DFT results

PBEsol run on cubic Si5C3 (P-43m), Mn_Si defect (next to 4 Si), on 1 of 20 sublattice sites (remark: doubtful: the moment doesn't fit the electron count, so bands are partly filled on this k-mesh) finished: net spin moment of the cell = 1.963 μB, largest spin moment on one atom = 1.885 μB
PBE run on ε-iron monosilicide (P213), (001) surface plane, 4.4 Å thin film (remark: doubtful) finished: surface energy = 2.00 J/m²
MACE-MPA-0+D3(BJ) (machine-learned potential) run on VAsO5 (P-1) (remark: doubtful: it relaxed to a cell whose proportions differ from the given one's by over 8%) finished: volume = 16.0 Å³ per atom [expt.: VAsO5 (P21/c): volume 11.92 Å³/atom (298 K, diffraction)]
PBEsol run on zincblende magnesium selenide, (110) surface plane, 6.3 Å thin film finished: ionization potential = 5.96 eV
PET-OMAD-S+D3(BJ) (machine-learned potential) run on monoclinic AlIn5P2As4 (Pm), neutral As_P defect (next to 2 Al and 2 In), relative to the pure elements, supercell of 24 atoms finished: defect formation energy = 0.07 eV
PBE run on tetragonal bismuth oxyselenide (I4/mmm), (101) surface plane, 3.7 Å thin film finished: ionization potential = 4.96 eV [expt.: Bi2O2Se (I4/mmm): ionisation energy 5.1 eV (n-type, valence band level)]
HSE06@PBE run on tetragonal ordered Mg0.5Cd0.5O (P4/mmm), (110) surface plane, 11.5 Å thin film finished: calculated smallest direct gap = 3.334 eV
PBEsol run on FeCo8Se3S5 (I4mm) finished: density of states within about 0.4 eV of the Fermi level = 0.502 states/eV per atom, energy of mixing from FeCo8S8 and FeCo8Se8 in the Fm-3m structure = 35.58 meV/atom
PBE+D3 run on lautite (CuAsS), (100) surface plane, 16.8 Å thin film (remark: doubtful) finished: density of states within about 0.2 eV of the Fermi level = 0.060 states/eV per atom
revPBE run on Fe2PtPdNi8 (Pm) (remark: doubtful: it includes the strain energy of another functional's geometry) finished: energy of formation = -0.06 eV per atom
r2SCAN run on tetragonal AlNaGe (P4/nmm), (100) surface plane, 6.3 Å thin film finished: density of states within about 0.2 eV of the Fermi level = 0.278 states/eV per atom
r2SCAN run on cubic LiSr (Pm-3m) finished: density of states within about 0.4 eV of the Fermi level = 0.881 states/eV per atom
r2SCAN run on fcc copper, (111) surface plane, 12.3 Å thin film finished: density of states within about 0.2 eV of the Fermi level = 0.294 states/eV per atom
PBE+D3(BJ) run on 2H-WSSe (P63mc) finished: energy of formation = -0.75 eV per atom
PBE run on sodium yttrium fluoride, slab model of the (11-20) surface, roughly 8 Å in thickness, a {110} face of the cubic parent, outermost yttrium substituted with thallium finished: calculated band gap = 3.58 eV
PBE+D3(BJ) run on rhombohedral ordered Ga0.5Al1.5O3 (R3), Sn_Al defect (site 2 of 3), doped with 16.7% tin (remark: doubtful) finished: net spin moment of the cell = 0.440 μB, largest spin moment on one atom = 0.324 μB